Simulation summary

Calculations on LiZn$_{3}$ (P6$_{3}$/mmc) with HSE12s yield a mean atomic volume of 15 Å^3/atom.
With r2SCAN, we obtain for Sr$_{2}$ScIn$_{3}$O$_{8}$ (Cm) a density of 6.217 g/cc, an average nearest-neighbor distance of 2.177 Å, an a-axis lattice constant of 10.64 Å, a b of 3.255 Å, a c-axis lattice parameter of 10.68 Å and a conventional unit cell angle β of 90.09 °.
Calculations on In3Ga2As2Sb3 (R3m) with r2SCAN yield a lowest optical-branch frequency at the BZ center (negative for an imaginary mode) of 29.15 1/cm.
With r2SCAN, we obtain for Cd$_{2}$SnGeAs$_{4}$ (I$\bar{4}$) a lowest optical-branch frequency at the BZ center (negative for an imaginary mode) of 45.37 1/cm, a directionally averaged lattice thermal conductivity κ$_{L}$ at room temperature of 7.546 W/m·K, an in-plane (⊥ c) lattice thermal conductivity at room temperature of 7.684 W/m·K, a κ$_{L}$,c(300 K) of 7.269 W/m·K and an isotropic average of the lattice thermal conductivity tensor at room temperature in the absence of isotopic disorder of 7.641 W/m·K.
Calculations on RbInF2Cl2 (P4/mmm) with r2SCAN yield an E$_{onset}$ (α = 10 μm⁻¹) of 5.567 eV, an optical reflectance for 589 nm light of 5.638 %, an optical constant n at 589 nm of 1.623, an absorption index k at 589 nm of 0.000, an optical constant n at 193 nm of 1.833 and an absorption index k at 193 nm of 0.329.
Calculations on MgZrRhZn (F$\bar{4}$3m) with N12-SX yield a density of electronic states g(E) within roughly 0.2 eV on either side of the Fermi level of 0.502 states/eV per atom and an average electron speed at the Fermi level of 5.685 10⁵ m/s.
With LDA, we obtain for stannite-type Cu$_{2}$ZnSnSe$_{4}$ (+1% biaxial strain in the (110) plane) a mean atomic volume of 22 Å^3/atom. Experiment gives unstrained Cu2ZnSnSe4 (I-42m) a volume of 22.93 Å³/atom (diffraction).
Calculations on Mo$_{3}$Cu (Pm$\bar{3}$n) with PBEsol yield a density of 10.17 g/cc, an average nearest-neighbor distance of 2.501 Å, an a-axis lattice constant of 4.859 Å and a mean Cu-site bond distance (CN = 12) of 2.716 Å.